First-principles data

tetragonal Ba1 Cu1 F1 Te1 in P4/nmm; vdW-DF2; lattice constant a 4.585 Å; lattice constant c 9.676 Å [experiment: a = 4.43, c = 9.371 Å (cell quoted from ICSD entry 245624)]
orthorhombic KVO3 (potassium vanadium trioxide) in Pbcm; r2SCAN; static dielectric constant 12.9 [experiment: static permittivity = 9.5 (single crystal, along c)]
sulvanite Cu3VS4; B3LYP; volume 21.6 Å³/atom [experiment: volume = 19.59 Å³/atom (diffraction)]
orthorhombic Ba3 Gd2 P4 S16 in Pbcn; HSE06 (remark: in its own antiferromagnetic order); magnetic moment 0.00 μB/atom
orthorhombic Ni3(BO3)2 (trinickel diborate) in Pnnm; B3LYP; static dielectric constant 7.9
hexagonal NaAl11O17 (sodium β-alumina) in P63/mmc; HSE06+D3; elastic constant C33 281 GPa; elastic constant C44 38.9 GPa; elastic constant C66 109 GPa [experiment: C33 = 245 GPa (beta alumina, single crystal, inelastic neutron scattering), C44 = 45 GPa (beta alumina, single crystal, optical interferometry), C66 = 108 GPa (beta alumina, single crystal, optical interferometry)]
alpha-MoO3 in Pnma; PBE (remark: it relaxed far from the starting structure); formation energy -1.92 eV/atom [experiment: formation enthalpy = -745 kJ/mol (orthorhombic, 298 K)]
alpha-GeTe in R3m; HSEsol; calculated least direct gap 0.89 eV
gamma-copper monobromide; BLYP; static dielectric constant 11.8 [experiment: static permittivity = 8 (ZnS type)]
D024 ZrPd3; revPBE+D3; lattice constant a 5.581 Å; lattice constant c 9.169 Å [experiment: a = 5.623, c = 9.254 Å (TiNi3 type)]
scheelite-type lithium gadolinium tetrafluoride; r2SCAN0; bulk modulus 87 GPa [experiment: bulk modulus = 76 GPa (Birch-Murnaghan fit)]
delafossite LaCuO2 in R-3m; optB86b-vdW (remark: without LO-TO splitting); highest zone-center phonon 635 cm-1 [experiment: highest zone-centre phonon = 652 cm⁻¹ (3-layer polytype, powder, Raman)]
orthorhombic barium dihydride; rVV10; formation energy -0.60 eV/atom [experiment: formation enthalpy = -40.9 kcal/mol (298 K)]
monoclinic Ba2 Cl1 Cs1 S4 Sn1 in P21/c; r2SCAN+rVV10, corrected for spin-orbit coupling; formation energy -1.86 eV/atom
cubanite (CuFe2S3) in Pnma; LDA (remark: it relaxed far from the starting structure); calculated band gap 0.00 eV
rock-salt ScN in Fm-3m; revTPSS; lattice constant a 4.500 Å [experiment: a = 4.5 Å (diffraction)]
monoclinic La2O2(SO4) (lanthanum oxysulphate) in C2/c; B3LYP; Debye temperature 372 K [experiment: Debye temperature = 360 K (powder, calorimetric, common value for Y, La, Eu compounds, ±50 K)]
LiYF4 in I41/a; PBEsol (remark: the highest polar mode's); TO phonon at Γ 428 cm⁻¹
half-Heusler HfPtSn; r2SCAN; lattice constant a 6.338 Å [experiment: a = 6.31 Å (diffraction)]
C15b ZrNi5; OFR2; volume 12.1 Å³/atom
YbTe in Fm-3m; HSE06; isotropic shear modulus 26.5 GPa; isotropic Young's modulus 64.6 GPa; isotropic Poisson's ratio 0.217; elastic constant C11 92.6 GPa; elastic constant C12 10.9 GPa; elastic constant C13 10.9 GPa
2H-stannic sulfide in P-3m1; AM05 (remark: it relaxed far from the starting structure); volume 39.0 Å³/atom
D022 TaPd3 in I4/mmm; vdW-DF-cx; volume 15.0 Å³/atom [experiment: volume = 15.01 Å³/atom (diffraction)]
CrCl3 in C2/m; PBE+D3 (remark: D3 may have made this false); volume 22.1 Å³/atom [experiment: CrCl3 (P3212): volume = 22.60 Å³/atom (diffraction)]